r2SCAN meta-GGA predicts that CaInN (P6<sub>3</sub>mc, #186) has a volume of 18.5 Å³ per atom.
r2SCAN meta-GGA gives Ti2MnCo (Fm-3m) a volume of 12.9 Å³ per atom.
r2SCAN meta-GGA predicts that calcium monoaluminate (Pmmn, #59) has a volume of 10.8 Å³ per atom. Measurements on CaAl2O4 (P21/c) find a volume of 12.73 Å³/atom (diffraction).
r2SCAN meta-GGA gives Ga<sub>2</sub>MgN<sub>4</sub>Si (Pmn2<sub>1</sub>, #31) a volume of 11.0 Å³ per atom.
r2SCAN meta-GGA gives W2FeGe6 (Immm) a volume of 14.8 Å³ per atom.
r2SCAN+rVV10 predicts that NaThAgPo3 (Pnma) (no spin) has a volume of 31.8 Å³ per atom.
r2SCAN meta-GGA predicts that Be<sub>13</sub>O<sub>16</sub>Zn<sub>3</sub> (I-43m, #217) has a volume of 7.7 Å³ per atom.
HSE06+D3 predicts that B2SeS (Cm) has a volume of 14.6 Å³ per atom.
r2SCANh gives Ta7V7WPoO40 (Cm) a volume of 16.2 Å³ per atom.
r2SCAN meta-GGA predicts that As<sub>4</sub>PdTe<sub>8</sub>Ti<sub>8</sub> (R3m, #160) has a volume of 24.0 Å³ per atom.
r2SCAN+rVV10 predicts that ordered Cd<sub>0.75</sub>Zn<sub>0.25</sub>Se (P-43m, #215) has a volume of 26.8 Å³ per atom.
r2SCAN+U predicts that Bi<sub>5</sub>La<sub>3</sub>O<sub>12</sub> (P-1, #2) has a volume of 18.1 Å³ per atom.
r2SCAN meta-GGA predicts that HgCdGeSiP4 (I-4) has a volume of 21.8 Å³ per atom.
r2SCAN meta-GGA gives La3BiO3 (Pnnm) a volume of 22.5 Å³ per atom.
r2SCAN meta-GGA predicts that BaCaSiO4 (P3, no. 143) has a volume of 14.6 Å³ per atom. When BaCaSiO4 (P63mc) is measured, the volume is 13.17 Å³/atom (diffraction).
HSEsol gives Ca<sub>6</sub>HgSb<sub>14</sub>Zn<sub>14</sub> (P-3, #147) (no spin) a volume of 24.8 Å³ per atom.